DFT results

With r2SCAN+rVV10, we obtain for Ag(C6H6)(ClO4) in Cmcm a mean atomic volume of 9.8 Å³/atom. When Ag(C6H6)(ClO4) (Cmcm) is measured, the volume is 10.16 Å³/atom (18 K, diffraction).
With r2SCAN, we obtain for Na2Sn2Se3 in I2_13 a mean atomic volume of 27.4 Å³/atom.
Calculations on LiReO3 in R3c with r2SCAN+rVV10 yield a mean atomic volume of 9.9 Å³/atom.
Calculations on Ba8Ni7SnF32 in P1 with r2SCAN+U yield a mean atomic volume of 15.0 Å³/atom.
Calculations on Ag3Sn4Se8 in C2/m with r2SCAN yield a mean atomic volume of 24.5 Å³/atom.
Calculations on RbHf2Br9 in P2/c with r2SCAN+rVV10 yield a mean atomic volume of 32.3 Å³/atom.
With r2SCAN+rVV10, we obtain for KLiO in I4/mmm a mean atomic volume of 19.4 Å³/atom.
With r2SCAN, we obtain for Dy5Hg2Bi in I4/mcm a mean atomic volume of 27.8 Å³/atom.